LDA+U run on anatase TiO2 finished: Voigt–Reuss–Hill shear modulus = 67.39 GPa, Young's modulus E in the Hill approximation = 181.2 GPa, relative total energy (P3121 phase taken as zero) = -326.3 meV atom⁻¹, Poisson's ratio (Hill) = 0.344, speed of sound (longitudinal, polycrystalline) = 8.584 km/s; vs experimental value: TiO2 (phase not stated): shear modulus 111.5 GPa (ceramic, pore-free), Young's modulus 283 GPa (298 K, isotropic average from single-crystal elastic constants); TiO2 (rutile, P42/mnm): Poisson's ratio 0.27, longitudinal speed of sound 9.21 km/s (isotropic polycrystalline average)
MACE-MPA-0 (machine-learned potential) run on In2GeSiO7 [Cm], +1.6% biaxial strain in the (001) plane finished: volume per atom = 13.1 Å³ per atom
PBEsol run on SnCuPF [P4/mmm] finished: bulk modulus K = 81 GPa
B3LYP run on Mo2SSe2Te [P3m1] finished: calculated direct band gap = 1.622 eV
PBEsol run on Ga4AsPN2 [P-42m] finished: Voigt–Reuss–Hill shear modulus = 58.79 GPa, Young's modulus E in the Hill approximation = 150.0 GPa, stiffness matrix element C11 = 171.6 GPa, stiffness matrix element C12 = 80.41 GPa, stiffness matrix element C13 = 84.25 GPa, stiffness matrix element C33 = 160.8 GPa
PBE run on Mo3Al [Fm-3m] finished: electronic density of states near the Fermi level (within about 0.2 eV) = 0.849 states/eV per atom, ⟨vF⟩ = 4.353 10⁵ m/s, Voigt–Reuss–Hill shear modulus = 63.98 GPa, Young's modulus E in the Hill approximation = 174.6 GPa, stiffness matrix element C11 = 258.1 GPa, stiffness matrix element C12 = 193.5 GPa
PET-MAD-S 1.6 (machine-learned potential) run on AgYS2 [R-3m] finished: stiffness matrix element C44 = 8.35 GPa, Poisson's ratio (Hill) = 0.388
PBE+D4 run on CdZnO2 [R3m], +0.5% biaxial strain in the (11-20) plane finished: E_strain = 0.350 meV atom⁻¹, ⟨σ∥⟩ (tension positive) = 0.783 GPa
GFN1-xTB (tight binding) run on Ga4Al4P7As [P3m1], under uniaxial strain of +1% in the [0001] direction, other dimensions fixed finished: E_strain = 0.969 meV atom⁻¹, uniaxial stress (tension positive) = 1.390 GPa
r²SCAN run on Co2CrSi Heusler alloy finished: net magnetic moment μ = 1.00 μB/atom
PBEsol run on YPtGa3 [I-4m2] finished: calculated bandgap energy = 0.00 eV
PBE run on YInSnMoS8 [I-4m2] (remark: doubtful) finished: electronic density of states near the Fermi level (within about 0.4 eV) = 0.179 states/eV per atom
PBEsol run on α-Ga2O3 [R-3c], ε_[11-20] = +2.4%, uniaxial finished: electron effective mass = 0.22 mₑ; vs experimental value: Ga2O3 (alpha (corundum, rhombohedral), R-3c): electron mass 0.297 m_e (film, in the basal plane, infrared ellipsometry)
LDA run on ordered Ge0.25Si0.75 [Cm], ε_[100] = +1%, uniaxial finished: electron effective mass = 0.27 mₑ
rev-vdW-DF2 run on hexagonal BN, -4.5% biaxial strain parallel to (0001), zero out-of-plane strain (remark: doubtful) finished: hole effective mass (harmonic mean over directions) = 0.948 mₑ
PBE run on ordered InCl0.5Br0.5 [P4/mmm] finished: E_form = -0.75 eV/atom